When Mg2GeO4 (Pnma) is measured, the bulk modulus is 124.6 GPa (powder, synchrotron XRD in a diamond-anvil cell).
Q: What does r²SCAN+U give for olivine magnesium orthogermanate?
A: The bulk elastic modulus is 123 GPa.

Q: What does rev-vdW-DF2 give for chlorine (Cmce, orthorhombic)?
A: The formation enthalpy is -0.2 eV per atom.

Task: estimate the PBEsol result for a DyB2C2(101) slab (P4/mbm, tetragonal).
Answer: work function 2.9 eV

Q: What does r2SCAN give for LaScTeO6 (P312)?
A: The bulk elastic modulus is 135 GPa.

Q: What does r²SCANh give for ZnAlAsS (Pmn2_1, orthorhombic)?
A: The clamped-ion dielectric permittivity ε(∞) is 6.51, the frequency of the softest optical mode at the Brillouin-zone center is 81 cm-1 and the maximum zone-center phonon frequency with LO-TO splitting is 430 cm-1.

Q: What does r²SCAN+U give for Ta2VO6 (P42/mnm)?
A: The theoretical lowest direct bandgap is 0.87 eV.

Q: What does the bands' velocities (r²SCAN, with PBEsol's spin-orbit correction) give for K3LiAu8 (R3m, rhombohedral)?
A: The r2SCAN plasma frequency is 4.53 eV.

Q: What does r²SCAN+rVV10 give for Rb2Al2Sb2O7 (P-3m1, trigonal)?
A: The shear modulus is 28 GPa and the E is 71 GPa.

Task: estimate the r²SCAN+rVV10 result for InGa7Bi8 (F-43m, cubic).
Answer: phonon MFP at 50% of cumulative κ_L at 300 K from the Boltzmann transport equation with r2SCAN 254.8 nm, relative weight of four-phonon processes in the scattering of heat-conducting phonons at 300 K (r2SCAN Boltzmann transport) 44.3 % and gain in phonon thermal conductivity at 300 K on removing isotope scattering (r2SCAN with a dispersion correction) 0.36 %

Task: estimate the the Boltzmann equation for a metal (r²SCAN, scaled by Ziman's formula, with PBEsol's spin-orbit correction) result for Y2CuSn6 (Cmmm, orthorhombic).
Answer: phonon contribution to the resistivity at 77 K from Ziman's formula with the r2SCAN functional and any spin-orbit coupling (SOC) correction 4.08 μΩ·cm

Task: estimate the PBEsol, with HSE06's band energies result for arsenopyrite-type RuSbS.
Answer: share of electron resistivity from LA and TA phonon scattering (nearest 5%) 10 %, electron momentum relaxation time 21 fs, μ_e (best axis, full e–ph matrix elements) 30 cm2/V·s, magnitude of the Seebeck coefficient at an electron concentration of 10¹⁸ cm⁻³ in that model 530 uV/K, HSE06 electron DOS effective mass 2.07 m_0 and hole transport lifetime τ_tr 59 fs

Task: estimate the r2SCAN result for Nb6GeC3 (P2_1/m, monoclinic).
Answer: ratio of the second-largest to the largest principal plasma energy 0.88, flat-surface solar absorptance 42 %, T_vis (daylight, 10 nm thick film) 20 %, quasi-static Q_LSPR (−ε_1/ε_2) at 633 nm 0.00, reflectance R at λ = 633 nm 55 % and reflectance difference between polarizations at 633 nm 3 points

Task: estimate the r2SCAN result for Ho4Zr3O12 (P-1, triclinic).
Answer: D_calc 7.53 g/cm3 and formation energy ΔE_cp relative to the most competing phases -36 meV per atom

Task: estimate the HSE06 result for Ba2Tm2Zn8O13 (Cm, monoclinic) (remark: 4f levels left out).
Answer: theoretical lowest direct bandgap 3.19 eV and theoretical fundamental gap including spin–orbit effects 3.19 eV

Task: estimate the r²SCANh result for ScV2O6 (Cm, monoclinic).
Answer: largest atom-resolved magnetic moment 0.70 μB, J_s 0.00 T and energy of the lowest non-ferromagnetic order relative to the ferromagnetic state -21 meV per magnetic atom

Task: estimate the r2SCAN result for a Hf2Ta2Al3(21-30) slab (P6/mmm, hexagonal).
Answer: surface energy σ 2.3 J m⁻²

Task: estimate the r2SCAN result for a Pr2Rh2Cu(131) slab (Cmce, orthorhombic).
Answer: work function 3.2 eV

Q: What does Boltzmann equation in the hybrid HSE06 give for CdRuO4 (P2/c, monoclinic) (temperature: 300) (remark: without scattering by spins)?
A: The orientationally averaged κ_ph at T = 300 K from the BTE with HSE06 force constants is 2.87 W m⁻¹ K⁻¹, the κ_L along the lowest-κ direction at 300 K (HSE06, BTE) is 1.68 W m⁻¹ K⁻¹ and the max/min LTC anisotropy at 300 K (DFT-HSE06 + BTE) is 2.57.

Task: estimate the Ziman's formula (on r²SCAN's electron-phonon coupling, with PBEsol's spin-orbit correction) result for Th2CuC2 (I4/mmm, tetragonal) (spin-orbit: if heavy).
Answer: phonon-limited TCR at 300 K (r2SCAN, including any SOC correction) 0.421 % per K

Q: What does r2SCAN give for Cu2CdSn3S8 (R-3m, rhombohedral)?
A: The mean atomic volume is 22 A^3/atom.

Task: estimate the r²SCAN+DMFT at 600 K with a fixed double counting result for Co3Ge2 (Pmma, orthorhombic).
Answer: relative resistivity variation (assumed scattering rate 1/τ → 0.1/τ) 51 %

Q: What does r²SCAN+rVV10 give for Sr6Nb7O21 (R-3, rhombohedral)?
A: The D_calc is 5.58 g/cm3, the formation energy ΔE_cp relative to the most competing phases is 1 meV per atom, the cohesive energy E_c is 6.67 eV per atom and the Fermi-level density of states is 0.22 per eV per atom.

Experiment gives CaSi2 (C12, R-3m) a density of 2.5 g/cm³.
Task: estimate the rev-vdW-DF2 result for 3R-calcium disilicide (R-3m, rhombohedral).
Answer: D_calc 2.40 g/cm3, formation energy ΔE_cp relative to the most competing phases -16 meV per atom and Fermi-level density of states 0.24 per eV per atom

Q: What does r²SCAN+rVV10 give for Sr2Pd (C2/m, monoclinic)?
A: The shear modulus is 12 GPa and the E is 31 GPa.